CeTi2O6 (C2/m): calculated and measured properties

Formation energy: expt.: -2949 kJ/mol, or -3.396 eV/atom (formation enthalpy, 298 K, oxide melt drop solution calorimetry) | calculated: r²SCAN -3.452 eV/atom; r2SCAN+rVV10 -3.496 eV/atom; PBE0 -3.316 eV/atom; PBE -3.175 eV/atom; r2SCAN+U -3.466 eV/atom
Band gap: expt.: 2.7 eV | calculated: r2SCAN+U 2.25 eV; PBE0 4.61 eV; r²SCAN 2.24 eV; HSE06 3.80 eV; HSE06 with spin-orbit coupling 3.62 eV; PBE 1.90 eV; r2SCAN+rVV10 2.29 eV